Calculated properties

strained cells' levels (r2SCAN, without spin-orbit coupling) gives SnSiO3 (R-3) an electrons' deformation potential of 4.7 eV.
the Boltzmann equation for a metal (on r2SCAN's electron-phonon coupling, with PBEsol's spin-orbit correction) gives Y2ZnTe (Cmcm) a mean free path of electrons at 300 K in r2SCAN, with any correction for spin-orbit coupling of 3.1 nm, a phonon-limited resistivity at 300 K in r2SCAN, with any correction for spin-orbit coupling of 77.37 μΩ cm, a resistivity at 300 K of a square wire 8 nm wide in r2SCAN, with any correction for spin-orbit coupling of 84.8 μΩ cm, a Drude lifetime of the electrons at 300 K in r2SCAN, with any correction for spin-orbit coupling of 7.5 fs, a ratio of the highest to the lowest resistivity by direction of 1.63 and a phonon-limited resistivity at 300 K along the best direction of 65.75 μΩ cm.
r²SCAN predicts that V8Rh (I4/mmm) has a density of 7.13 g/cm³, an energy above competing phases of 2 meV/atom, a cohesive energy of 4.95 eV/atom and a states at Fermi level of 1.14 per eV per atom.
HSE06 gives Sr2La2O5 (Cmcm) a theoretical least direct gap of 4.58 eV and a theoretical band gap with spin-orbit coupling of 4.48 eV.
TASK predicts that Ag2CdSiSeS3 (Pmn21) has a theoretical excess of the least direct gap over the band gap in TASK of 0.00 eV.
r2SCAN+U predicts that NiV2O6 (C2/c) (remark: without scattering by spins) has a lattice thermal conductivity along a at 300 K by the Boltzmann equation in r2SCAN+U of 2.72 W/(m K), a lattice thermal conductivity along b at 300 K by the Boltzmann equation in r2SCAN+U of 2.71 W/(m K), a lattice thermal conductivity along c at 300 K by the Boltzmann equation in r2SCAN+U of 4.22 W/(m K), a lattice thermal conductivity in its best direction at 300 K by the Boltzmann equation in r2SCAN+U of 4.23 W/(m K) and a mean lattice thermal conductivity with one isotope of each element at 300 K by the Boltzmann equation in r2SCAN+U of 3.11 W/(m K).
r2SCAN+rVV10 gives Pd2SbPo (P-6m2) (remark: with spin-orbit coupling) an energy above competing phases of 52 meV/atom.
HSE06 gives BaMgF4 (Cmc21) a theoretical band gap of 9.31 eV. In experiments on it, the optical gap is 9.5 eV (absorption onset from transmission and excitation spectra).
r²SCAN gives Ag2CdSiSe2S2 (110) (Pc) a surface energy of 0.26 J/m².
r²SCAN gives Cr4ZnGaC2 (P-6m2) a formation energy of -0.04 eV per atom.
r²SCAN predicts that SmAg3Se3 (2-1-13) (R-3) has a surface energy of 0.31 J/m².
r2SCAN+rVV10 gives CuMn3Cl8 (C2/m) (remark: the magnetic order is undecided) a largest atomic moment of 4.40 μB, a magnetisation of 0.26 T and a lead of parallel spins over the best other order of -9 meV per magnetic atom.
r²SCAN predicts that HfPd (Cmcm) has a volume of 18.4 Å³ per atom.
r²SCAN predicts that Zr3O (R-3c) has a resistivity at 300 K of a square wire 8 nm wide in r2SCAN, with any correction for spin-orbit coupling of 54.9 μΩ cm, a Drude lifetime of the electrons at 300 K in r2SCAN, with any correction for spin-orbit coupling of 18.7 fs, a phonon-limited resistivity at 77 K by Ziman's formula in r2SCAN, with any correction for spin-orbit coupling of 8.18 μΩ cm, a plasma energy in r2SCAN, with any correction for spin-orbit coupling of 2.13 eV, a rise of the phonon-limited resistivity with temperature at 300 K in r2SCAN, with any correction for spin-orbit coupling of 0.373 % per K and a ratio of the highest to the lowest resistivity by direction in r2SCAN, with any correction for spin-orbit coupling of 2.30.
r2SCAN+rVV10 gives zircon-type scandium arsenate a volume of 11.4 Å³ per atom.
r²SCAN predicts that δ-niobium nitride has a formation energy of -1.10 eV per atom. In experiments on NbN (phase not stated), the formation enthalpy is -237.7 kJ/mol, or -1.232 eV/atom (298 K).